DFT results

Within HSE06, Cd2Zn3Se3Te2 [R3m] (-1% biaxial strain in the (11-20) plane) is found to have a calculated lowest direct band-gap energy E_dir of 0.927 eV, an E_strain of 1.572 meV atom⁻¹ and a mean in-plane stress σ∥ (positive = tensile) of -0.916 GPa.
Within r2SCAN, AlNbO₄ [Pnc2, orthorhombic] ([100] axis strained by +2.4%, remaining dimensions unchanged) is found to have a calculated lowest direct band-gap energy E_dir of 3.692 eV.
B3 MgTe (ε_[110] = +2.4%, uniaxial) was studied in GLLB-SC, where its calculated lowest direct band-gap energy E_dir equals 4.365 eV. In experiments on unstrained MgTe (F-43m), the band gap is 3.6 eV.
Within rVV10, SnS2 [R-3m] (on the lattice of ZrS2) is found to have a calculated lowest direct band-gap energy E_dir of 0.926 eV. Experimentally, unstrained SnS2 (CdI2 type, P-3m1) has a smallest direct gap of 2.88 eV (single crystal, forbidden direct transitions, optical absorption).
CdHgIn2F10 [P-1] (on the lattice of ZnHgIn2F10) was studied in HSE06, where its calculated lowest direct band-gap energy E_dir equals 4.247 eV.
Pb₂Cd₂SSe₃ [Pm, monoclinic] (shear strain of +3.6% between the [001] and [010] directions) was studied in HSE06, where its calculated lowest direct band-gap energy E_dir equals 1.141 eV, its E_strain equals 2.089 meV atom⁻¹ and its shear component of the stress tensor equals 0.718 GPa.
Within PBEsol0, CdHgSTe [Pmm2] (-0.8% biaxial strain in the (001) plane) (remark: doubtful: the run may have ended in a false, metastable or unconverged electronic or spin state) is found to have a calculated lowest direct band-gap energy E_dir of 0.211 eV.
Within rSCAN, SrAsH [P2₁/m, monoclinic] is found to have a calculated lowest direct band-gap energy E_dir of 0.992 eV.
Within RS-DDH, B3 AlAs (shear strain of +3% between the [001] and [110] directions) is found to have a calculated lowest direct band-gap energy E_dir of 2.644 eV. When unstrained AlAs (zinc blende, F-43m) is measured, the smallest direct gap is 2.9 eV (photoresponse of surface barrier contact).
Within PBEsol, LiVO₂ [P6₃/mmc, hexagonal] is found to have a calculated lowest direct band-gap energy E_dir of 1.263 eV.
BeZnSi2Sb3P [P1] was studied in HSE06, where its calculated lowest direct band-gap energy E_dir equals 1.306 eV.
CdZnSeTe [R3m, rhombohedral] (+1.6% biaxial (10-10) strain at constant perpendicular cell length) was studied in DD-RSH-CAM, where its calculated lowest direct band-gap energy E_dir equals 1.545 eV.